* C14 Nb2Ni3Si: DFT (r2SCAN) density of states within about 0.4 eV of the Fermi level 1.219 states/eV per atom
* InAl3As2Sb2 in P3m1: hybrid DFT (HSE06) volume 27.3 Å³ per atom
* In3Ga3AlAs7 in P1, neutral Al antisite on the As site (Al_As) (site 5 of 7), 28-atom cell, from the pure elements: DFT (PBEsol) formation energy 2.31 eV
* Pt5Ni4 in C2/m: DFT (r2SCAN) volume 13.4 Å³ per atom
* NiSiO3 in C2/c: DFT (r2SCAN) formation energy -2.25 eV per atom
* CaSb2O4 in C2/m: mBEEF (remark: doubtful: it relaxed to a cell whose proportions differ from the given one's by over 8%) formation energy -1.96 eV per atom
* K2NaZnF6 in Fm-3m, (110) slab, 5.9 Å film: hybrid DFT (HSE06) (remark: doubtful: it includes the strain energy of another functional's geometry) surface energy 0.37 J/m²
* Sc4ZrAg3 in P4/mmm: DFT (r2SCAN) lattice constant a 3.329 Å, lattice constant c 15.10 Å
* TaSn3Se8 in P-3m1, neutral Sn monovacancy (V_Sn) (site 2 of 2), 36-atom cell, from the pure elements: rev-vdW-DF2 formation energy 4.10 eV
* Ca3Ga2O6 in I4/mmm, (101) surface, 11.1 Å film: DFT (PBEsol) ionization energy 5.21 eV
* CdZn4Se3Te2 in Imm2: PET-OMat-S (machine-learned potential) shear modulus (Hill average) 21.89 GPa, Young's modulus (Hill average) 56.87 GPa, Poisson's ratio (Hill average) 0.299, longitudinal speed of sound in a polycrystal 3.797 km/s, transverse speed of sound in a polycrystal 2.033 km/s, elastic Debye temperature 224.9 K
* Y4As3Te in P63/mmc, Se-on-Te substitution (Se_Te), 1 in 6: DFT (LDA) (remark: doubtful: it includes the strain energy of another functional's geometry) substitution energy -0.60 eV
* LaAu4 in I4/mmm, (001) slab, 4.8 Å film: HISS (remark: doubtful: it includes the strain energy of another functional's geometry) surface energy 0.89 J/m²
* Pb2Sn2S3Te in P-1: hybrid DFT (HSE06) (remark: doubtful) hole mass (harmonic mean over directions) 0.094 m_e
* Hf2CrSi2 in P4/mbm: DFT (LDA) density of states within about 0.2 eV of the Fermi level 0.505 states/eV per atom
* Ag2HgSiSeTe3 in Cm, (010) slab, 8.8 Å film: hybrid DFT (HSE06) mean distance to the nearest neighbour 2.511 Å, distance between the film's outermost nuclei 8.776 Å, shortest distance between two atoms 2.289 Å
* Au2Ag3 in C2/m: MS1 density of states within about 0.2 eV of the Fermi level 0.259 states/eV per atom
* Ca4Ag2ZnGa in R-3m: WC (remark: doubtful: it includes the strain energy of another functional's geometry) formation energy -0.33 eV per atom
* Bi5SbS4Te5 in Cm, atomically thin sheet, 1 layer: SG4 electron effective mass 0.11 electron masses
* Ba3Mg4La in P4/mmm, (110) slab, 14.6 Å film: HSEsol (remark: doubtful: it includes the strain energy of another functional's geometry) surface energy 0.55 J/m²
* DyRuAsO in P4/nmm: PBEsol+SOC density of states within about 0.2 eV of the Fermi level 1.855 states/eV per atom, largest spin moment on one atom 4.643 μB, largest orbital moment on one atom, in size 2.878 μB; vs expt.: DyRuAsO (Pmmn): ordered moment = 7.6 μB (for Dy, give or take 0.1, at 1.5 K, by neutron diffraction, on a polycrystal)
* ZrCuAl in P-6m2: DFT (r2SCAN) formation energy -0.43 eV per atom
* BaSrCa4P4 in C2/m: LMBJ (remark: doubtful) hole mass (harmonic mean over directions) 1.273 m_e
* Hf2Ti2Cr3N7 in R3m: DFT (PBEsol) density of states within about 0.4 eV of the Fermi level 0.330 states/eV per atom, spin polarisation near the Fermi level -21.12 %, largest spin moment on one atom 1.993 μB
* Sn8Ge7Si in P1, P-on-Ge substitution (P_Ge) (site 6 of 7), 1 in 14: HISS density of states within about 0.4 eV of the Fermi level 0.095 states/eV per atom
* Ag5Se2S in Imm2: DFT (PBEsol) formation energy 0.01 eV per atom
* HfZr2Pt4Sb4 in Fmm2: DFT (PBEsol) calculated widest gap near the Fermi level 0.839 eV, calculated gap between filled and empty levels 0.839 eV
* ZnInAsTe in R3m, (11-20) slab, 4.3 Å film: hybrid DFT (HSE06) calculated smallest direct gap 2.535 eV
* Hf5CN4 in I4/mmm, (110) slab, 9.0 Å film: DFT (LDA) density of states within about 0.2 eV of the Fermi level 0.250 states/eV per atom
* L10 AuCu in P4/mmm: DFT (PBEsol) (remark: doubtful) mean Fermi velocity 9.291 10⁵ m/s
* Ca3Ir2Si4 in C2/m, neutral Ir-on-Si antisite (next to 3 Ir), 27-atom cell: r²SCAN+SOC density of states within about 0.4 eV of the Fermi level 0.435 states/eV per atom
* Hf2SnS6 in P-31m, atomically thin sheet, 3 layers: HSE12s electron affinity 5.72 eV